Benchmark for MgGeO3 (C2/c)

Volume. Experiment gives 10.88 Å³/atom (293 K, diffraction). Calculations give 12.29 Å³/atom with optB88-vdW, 12.23 Å³/atom with PBE and 12.24 Å³/atom with MACE-MPA-0 (machine-learned potential).